We ran rev-vdW-DF2 on SnGe2O3 in P2_1/m and found that its atomic volume is 16 Å3/atom. We ran optB86b-vdW on TlSe-type InGaTe2 and found that its atomic volume is 30 Å3/atom. When MoAl in Pmma is calculated with PBEsol, the atomic volume is 15 Å3/atom. When SrAu2GeS2Se2 in P2_12_12 is calculated with r2SCAN, the atomic volume is 26 Å3/atom. Measurements on Na2Se (Fm-3m) find a volume of 26.31 Å³/atom (diffraction). We ran r2SCAN on Na2Se in P6_3/mmc and found that its atomic volume is 22 Å3/atom. When Cu4Cd2SnSiS2Se6 in Cm is calculated with PBEsol, the atomic volume is 22 Å3/atom. We ran r2SCAN on Ag2CuPO4 in P1 and found that its atomic volume is 13 Å3/atom. When WCu2Co in R-3m is calculated with r2SCAN, the atomic volume is 13 Å3/atom. Measurements on VRh (P4/mmm) find a volume of 13.58 Å³/atom (diffraction). We ran N12 on VRh in Pmma and found that its atomic volume is 13 Å3/atom. We ran PBEsol on Rb2LiScH6 in Fm-3m and found that its atomic volume is 15 Å3/atom. When NbW7 in P4/mmm (at 4 GPa) is calculated with PBEsol, the atomic volume is 16 Å3/atom. We ran PBEsol on TaPtSi in Pnma and found that its atomic volume is 15 Å3/atom. When Ta4Pt5Pd in P4/mmm is calculated with r²SCAN+SOC, the atomic volume is 16 Å3/atom. When AgAuCu4 in C2/m (-1% uniaxial strain along [010]) is calculated with EAM (force field), the atomic volume is 14 Å3/atom. As measured, C22H14N2 (P21/c) at ambient pressure has a volume of 9.59 Å³/atom (293 K, diffraction). When C22H14N2 in P2_1/c (at 1 GPa) is calculated with r²SCAN+D3(BJ), the atomic volume is 9 Å3/atom. We ran r2SCAN on hexagonal ZrRuP (+1% biaxial strain in the (11-20) plane) and found that its atomic volume is 15 Å3/atom.